Computed values

DFT-PBEsol run on MnCuF4 (Cmmm, orthorhombic), fixed MnFeF4 cell finished: net magnetization = 0.67 μB/atom
revPBE run on LuVAg (Fmm2, orthorhombic), fixed LuVCd cell finished: net magnetization = 0.00 μB/atom
DFT (r2SCAN) run on Fe2RuPd (Pmmm) finished: net magnetization = 1.40 μB/atom
DFT (r2SCAN) run on Ni2CrO5 (Cmcm, orthorhombic) finished: net magnetization = 0.50 μB/atom
DFT (r2SCAN) run on Ba2NiVO6 (P4/mmm, tetragonal) finished: net magnetization = 0.16 μB/atom
DFT-PBE run on FeCoPtNi (Pmmm, orthorhombic), -2% equibiaxial strain in (001) finished: net magnetization = 1.39 μB/atom [expt.: unstrained FeCoPtNi (alloy, Fm-3m): saturation moment per atom 1.452 μB (50 K, isothermal magnetization)]
DFT-PBE run on NiAs-type manganese antimonide (P63/mmc, hexagonal), fixed MnBi cell finished: net magnetization = 1.70 μB/atom [expt.: unstrained MnSb (P63/mmc): saturation moment per atom 1.75 μB]
DFT (LDA) run on Mn2FeNi9 (Cmmm, orthorhombic) finished: net magnetization = 1.11 μB/atom
DFT-PBE run on Hf2VNi7 (P-1, triclinic) finished: net magnetization = 0.00 μB/atom
DFT-PBEsol run on Zr2FeBiTe2 (P-4m2, tetragonal) finished: net magnetization = 0.35 μB/atom
DFT-PBEsol run on CdCuO2 (R3m) finished: net magnetization = 0.12 μB/atom
DFT (r2SCAN) run on MnRu3 (R-3m), on the lattice of MnFe3 finished: net magnetization = 1.00 μB/atom